Calculated properties

Calculations on Ba4Ge2N4Br2ICl (P1, No. 1) with DFT-r2SCAN (remark: doubtful) yield a hole mass (harmonic mean over directions) of 2.883 m_e.
With DFT-HSE06, we obtain for CaHfPb2O6 (P4mm, No. 99) (lattice parameters set to BaHfPb2O6 values) a computed smallest direct gap of 2.958 eV.
With DFT-PBEsol, we obtain for Ca2Cu2ZnO2S2 (I4/mmm, No. 139) (+1.5% equibiaxial strain in (100)) a hole mass (harmonic mean over directions) of 0.696 m_e, an energy relative to the unstrained cell of 3.008 meV/atom and a mean in-plane stress, positive in tension of 2.362 GPa.
With r2SCAN+rVV10, we obtain for SrGe2I6 (C2/m, No. 12) (+1% equibiaxial strain in (001)) an energy relative to the unstrained cell of 0.523 meV/atom and a mean in-plane stress, positive in tension of 0.249 GPa.
With r2SCAN-L, we obtain for RbKCu2H4 (F-43m) a formation energy of -0.15 eV/atom.
Calculations on Sr4BaS5 (I4/m) with DFT-PBEsol yield a hole mass (harmonic mean over directions) of 0.513 m_e.
With TPSSh, we obtain for H8Mn3P2O12 (P21/c) (remark: not the ground state) a magnetic moment of 0.60 μB/atom.
With DFT-HSE06, we obtain for Cd2SiTe4 (I-42m, No. 121) a computed band gap of 2.24 eV.
With DFT-r2SCAN, we obtain for CdPbSeTe (P4/nmm, No. 129) (under 2 GPa pressure) a volume of 28.4 Å³/atom.
Calculations on HfAuZn4 (P6/mmm, No. 191) (uniaxially strained by -2.4% along [0001], zero transverse strain) with DFT-r2SCAN yield a density of states within about 0.2 eV of the Fermi level of 0.325 states/eV per atom and a uniaxial stress, positive in tension of -5.509 GPa.
Calculations on Pt2Ni3Al5 (P2/m) with DFT-PBEsol yield a volume of 12.8 Å³/atom.
Calculations on MgHf5 (P-62m, No. 189) with LDA (VWN) yield a density of states within about 0.2 eV of the Fermi level of 0.922 states/eV per atom.
Calculations on Zr3TaNb8 (R3m, No. 160) (-0.5% equibiaxial strain in (10-10)) with DFT-HSE06 yield a density of states within about 0.4 eV of the Fermi level of 1.288 states/eV per atom, an energy relative to the unstrained cell of 0.354 meV/atom and a mean in-plane stress, positive in tension of -0.580 GPa.
With DFT-r2SCAN, we obtain for Co5Pd3 (R3m, No. 160) (under 2.5 GPa pressure) a change in volume of -1.290 %.
Calculations on CO2 (carbon dioxide) (P42/mnm, No. 136) (under 2 GPa pressure) with HSE06+D3 (remark: doubtful: two programs disagree under rVV10) yield a hole mass (harmonic mean over directions) of 2.524 m_e.
Calculations on HfZrPdS6 (P1, No. 1) (+1% equibiaxial strain in (010)) with HSE06+D3 yield a computed band gap of 1.54 eV.
With PBE0, we obtain for Mg2CuAlS4 (I-42m, No. 121) a volume of 20.6 Å³/atom.
With PET-OMat-S (machine-learned potential), we obtain for KCoO2 (P63/mmc, No. 194) a shear modulus (Hill average) of 71.37 GPa, a Young's modulus (Hill average) of 179.2 GPa, an elastic constant C11 of 240.3 GPa, an elastic constant C12 of 64.43 GPa, an elastic constant C13 of 58.47 GPa and an elastic constant C33 of 254.1 GPa.
With DFT-HSE06, we obtain for HfSnMgN (Cmcm, No. 63) a density of states within about 0.2 eV of the Fermi level of 0.298 states/eV per atom.
With r2SCAN+D3(BJ), we obtain for C4Cl3CoO4Ge (R3, No. 146) (under 2 GPa pressure) a change in volume of -11.99 %.
Calculations on C16H4Cl4N4 (P-1, No. 2) (+0.5% equibiaxial strain in (001)) with PBE0 yield a computed smallest direct gap of 3.024 eV.
Calculations on Mg2Ni10As3P (C2, No. 5) (+1.5% equibiaxial strain in (010)) with DFT-r2SCAN yield a density of states within about 0.4 eV of the Fermi level of 0.599 states/eV per atom, an energy relative to the unstrained cell of 3.794 meV/atom and a mean in-plane stress, positive in tension of 3.207 GPa.
Calculations on AlB2-type chromium diboride with rVV10 yield a volume of 7.7 Å³/atom. When it is measured, the volume is 7.82 Å³/atom (diffraction).
With PET-MAD-S 1.6 (machine-learned potential), we obtain for RuCoNi2Si8 (R-3m, No. 166) (under 3 GPa pressure) a volume of 13.1 Å³/atom.
Calculations on CdSe (Fm-3m) (+1.5% uniaxial strain along [001]) with DFT-r2SCAN yield a volume of 23.2 Å³/atom. Measurements on unstrained CdSe (P63mc) find a volume of 28.05 Å³/atom (diffraction).
Calculations on Ca2HfTi3Ir4 (C222, No. 21) with vdW-DF-cx yield a density of states within about 0.2 eV of the Fermi level of 0.782 states/eV per atom.
With DFT-r2SCAN, we obtain for CsKCuBrCl6 (P4/nmm, No. 129) a computed band gap of 0.67 eV.
Calculations on Fe5Co3NiPd (Cm, No. 8) (+0.75% [010] uniaxial strain) with EAM (force field) yield a volume of 11.8 Å³/atom.
Calculations on rhombohedral KNbO3 (R3m) (+1.5% shear strain between [11-20] and [1-100]) with PET-OMAD-S (machine-learned potential) yield an energy relative to the unstrained cell of 0.573 meV/atom and a shear stress of 0.969 GPa.
Calculations on BaPtIrGa2 (I-4m2) with MACE-MPA-0 (machine-learned potential) (remark: without LO-TO splitting) yield a highest zone-center phonon of 197 cm-1.
With r2SCAN0, we obtain for CH3Cl3Sn (Pnma, No. 62) (under 2 GPa pressure) a computed band gap of 6.18 eV.
With DFT (LDA), we obtain for CsCl-type iron rhodium a volume of 12.6 Å³/atom. Measurements on FeRh (Pm-3m) find a volume of 13.41 Å³/atom (diffraction).